Calculations on Mn3FeCo4 [P4/mmm] with MEAM (force field) yield a mean atomic volume of 11.4 Å³/atom.
Calculations on WNiO4 [P2/c] with CHGNet 0.3.0 (machine-learned potential) yield a mean atomic volume of 11.2 Å³/atom. In experiments on WNiO4 (P2/c), the volume is 10.65 Å³/atom (diffraction).
Calculations on PdNiInSn [P4mm] (-2.4% uniaxial strain along [001]) with r2SCAN meta-GGA yield a mean atomic volume of 17.6 Å³/atom.
Calculations on Sn3Rh7 [C2/m] (uniaxially strained by +1.5% along [010]) with MACE-MPA-0 (machine-learned potential) yield a mean atomic volume of 15.9 Å³/atom.
With r2SCAN meta-GGA, we obtain for Pt3Mo2 [P3m1] (12 GPa) a mean atomic volume of 14.8 Å³/atom.
Calculations on Y5N [R-3m] with SevenNet-l3i5 (machine-learned potential) yield a mean atomic volume of 27.4 Å³/atom.
With r2SCAN meta-GGA, we obtain for Al2YLaO6 [P-3m1] a mean atomic volume of 12.6 Å³/atom.
With r2SCAN meta-GGA, we obtain for Sn2Mg2PAs3 [Cc] a mean atomic volume of 27.0 Å³/atom.
With MACE-MPA-0 (machine-learned potential), we obtain for AlIrO4 [I4_1md] (uniaxially strained by +1% along [110]) a mean atomic volume of 10.1 Å³/atom.
Calculations on C6H8Cl6Cu2N4 [P-1] (-1.6% biaxial strain parallel to (001)) with r2SCAN+D3(BJ) (remark: not the ground state) yield a mean atomic volume of 12.5 Å³/atom. When unstrained C6H8Cl6Cu2N4 (P-1) is measured, the volume is 13.16 Å³/atom (293 K, diffraction).
Calculations on Bi2NiCoZr2 [P-4m2] with vdW-DF3-opt2 yield a mean atomic volume of 19.9 Å³/atom.
With rSCAN, we obtain for BaSrZr2O6 [Imm2] (-1% uniaxial strain along [100]) a mean atomic volume of 14.3 Å³/atom.